First-principles data

compound  space group  case  functional  remark  result  lab value
Mo2WS6  Cm  Bi_Mo center (site 2 of 2), 1 in every 6 substituted  DFT-LDA  doubtful: it includes the strain energy of another functional's geometry  substitution energy 6.39 eV  -
Rb2GeS3  C2/m  -  HSE06@PBE  -  computed widest gap near the Fermi level 3.312 eV; computed gap between filled and empty levels 3.312 eV  -
AlY2Sc3N6  C2  -  HSE06 hybrid DFT  doubtful: it includes the strain energy of another functional's geometry  energy of mixing from ScYN2 and ScAlN2 in the C2 structure 60.36 meV/atom  -
LiInO2  I41/amd  (110) surface, 4.6 Å film  rVV10  -  ionization potential 5.16 eV  -
Ba2Na8KCs  P3m1  -  PBE+D3  doubtful: it includes the strain energy of another functional's geometry  energy of mixing from KNa4Ba and CsNa4Ba in the P-6m2 structure 0.295 meV/atom  -
PtPdSi  I-4m2  neutral Si vacancy, 24-atom cell, from the pure elements  r2SCAN meta-GGA  -  defect formation energy 1.99 eV  -
ordered Zr0.5Ti0.5O2(100) surface  Pmma  film 7.8 angstroms in thickness  LDA+U  -  computed band gap 2.79 eV  bulk Zr0.5Ti0.5O2 (alloy, Pbcn): band gap = 3.65 eV (diffuse reflectance at room temperature)
CrTiN2  P-6  -  DFT (PBEsol)  -  density of states within about 0.4 eV of the Fermi level 0.420 states/eV per atom; spin polarisation near the Fermi level 11.91 %; largest spin moment on one atom 0.286 μB  -
ordered Mg0.5Zn0.5O  P3m1  Vac_Mg^{×} center, supercell of 36 atoms  DFT (PBEsol)  -  mean outward shift of the defect site's first shell of neighbours 0.207 Å; largest shift of a host atom 0.232 Å  -
GeSnO4  Cmmm  -  rigid-ion Morse (force field)  -  volume 10.6 Å³ per atom  -
Au2O3(010) surface  Fdd2  film 6.4 angstroms in thickness  r2SCAN meta-GGA  -  electron affinity 6.36 eV  -
Pb2PtLi6  P-62m  Sb_Pb center, 1 in every 6 substituted  DFT (PBEsol)  -  lattice constant a 7.774 Å; lattice constant c 3.125 Å; change in volume per atom -0.155 %  -
Sb3AsSe3  R3m  S substituting for As, 1 in 4  SCAN  doubtful  computed widest gap near the Fermi level 0.607 eV  -
Hf5CN4  R-3m  B_i^{×} center, supercell of 30 atoms  DFT (PBE)  -  density of states within about 0.4 eV of the Fermi level 0.243 states/eV per atom  -
Zn2SiO4-II  -  Vac_Si^{×} center, supercell of 28 atoms  r2SCAN meta-GGA  -  computed widest gap near the Fermi level 1.657 eV; computed gap between filled and empty levels 1.082 eV  undoped Zn2SiO4 (willemite, R-3): band gap = 5.4 eV
Si2CGe  P3m1  (11-20) surface, 3.4 Å film  DFT-LDA  doubtful: it includes the strain energy of another functional's geometry  surface energy 0.58 J/m²  -